DFT results

compound; space group; case; measured; theory; remark; result
MnCo2B4; Immm; spins up-up-down-down; -; r²SCAN; doubtful; volume 7.6 A^3/atom
CdI2-type SiS2; P-3m1; +6.75% shear strain between [0001] and [11-20]; -; PET-OMAD-S+D3(BJ) (machine-learned potential); -; "energy relative to the unstrained structure 3.841 meV per atom; shear stress σs 0.988 GPa"
tetragonal Al2AuCo2FeTi2; P-4m2; +0.75% biaxial strain in the (001) plane; -; PBEsol+DMFT; -; calculated band-gap energy 0.00 eV
triclinic C34H54S2; P-1; -; volume = 8.61 Å³/atom (200 K, diffraction); r²SCAN+D3(BJ); doubtful: the cell isn't fully relaxed; volume 8.1 A^3/atom
cubic Co8Mn4Ta3V; Pm-3m; -; -; GGA-PBEsol; -; "a 5.825 angstrom; density ρ 10.79 g/cm³; average nearest-neighbour interatomic distance 2.496 angstrom; shortest Co–X distance (X in the first shell) 2.469 angstrom; longest Co–X distance (X = first-shell neighbor) 2.974 angstrom"
triclinic C4H12F4O2Se2Sn2; P-1; +2.4% uniaxial strain along [100], other dimensions held; -; r²SCAN+D3(BJ)-ATM; -; directional harmonic mean hole mass ⟨1/mh*⟩⁻¹ 2.354 m₀
CrRuP; Pnma; +2.4% biaxial strain in the (001) plane, other dimensions held; -; GGA-PBEsol; -; total magnetic moment per atom 0.00 Bohr magnetons per atom
tetragonal AsBa2BiCa2S; I4mm; -; -; rSCAN; doubtful; directional harmonic mean hole mass ⟨1/mh*⟩⁻¹ 0.273 m₀
cubic Cd3In; Pm-3m; -; -; r²SCAN; -; lowest zone-centre optic mode frequency (negative when imaginary) 56.38 cm⁻¹
tetragonal AgGdS2; I41md; -; -; GGA-PBEsol; -; total magnetic moment per atom 1.75 Bohr magnetons per atom
rhombohedral GaO6Y3; R3; -; GaO6Y3 (Cmc21): band gap = 5.49 eV (powder, UV-visible absorption); LDA; -; calculated minimum direct band gap 4.211 eV
monoclinic CoRhScSi2; C2; -0.5% uniaxial strain along [100]; -; r²SCAN; -; "density of states within about 0.4 eV of the Fermi energy 0.459 states/eV per atom; energy relative to the unstrained structure 0.318 meV per atom; uniaxial stress (tension positive) -1.460 GPa"
hexagonal Rh7V; P-6m2; on the lattice of VCo7; -; SevenNet-l3i5 (machine-learned potential); -; "stiffness matrix element C44 92.51 GPa; νH 0.246; isotropic aggregate VP 5.062 km s⁻¹; transverse sound velocity vt of the polycrystalline aggregate 2.940 km s⁻¹; elastic-constant Debye temperature TD 439.1 K"
stannite Cu2GeS4Zn; -; +3% uniaxial strain along [001]; -; N12; -; volume 18.4 A^3/atom
cubic AlIrMgZr; F-43m; -; -; mTASK; -; directional harmonic mean hole mass ⟨1/mh*⟩⁻¹ 0.591 m₀
ScCoC; P42/mmc; spins alternating (100) planes; -; WC; doubtful; total magnetic moment per atom 0.00 Bohr magnetons per atom
tetragonal Au2MgS4Si; I-42m; -; -; PET-OMat-S (machine-learned potential); -; lowest zone-centre optic mode frequency (negative when imaginary) -41.75 cm⁻¹
tetragonal Al5NiTaTi; P4/mmm; -; -; SevenNet-0 (machine-learned potential); -; "stiffness matrix element C11 160.5 GPa; stiffness matrix element C12 174.9 GPa; stiffness matrix element C13 103.3 GPa; stiffness matrix element C33 188.8 GPa; stiffness matrix element C44 25.48 GPa"
monoclinic C3Ge6Si5; Cm; at 6 GPa; -; GGA-PBEsol; -; volume 15.8 A^3/atom
tetragonal CFeMn2Zn; P4/mmm; -; -; SCAN; doubtful; volume 11.8 A^3/atom
CdI2; -; two-dimensional structure; -; r²SCAN+D3(BJ); -; E_form -0.90 eV per atom
monoclinic I4MgV; C2/m; spins parallel; -; HSE06+D3(BJ); -; maximum local spin moment 2.694 μB
rhombohedral Cl6In2RbTi; R3; +1.5% biaxial strain in the (0001) plane; -; HSE06; doubtful: the cells may be in different spin or electronic states, so their differences needn't come from the stated change; maximum local spin moment 0.887 μB
monoclinic Al3As3Ga3PSb2; Cm; -3% uniaxial strain along [100]; -; optB88-vdW; -; directional harmonic mean hole mass ⟨1/mh*⟩⁻¹ 0.159 m₀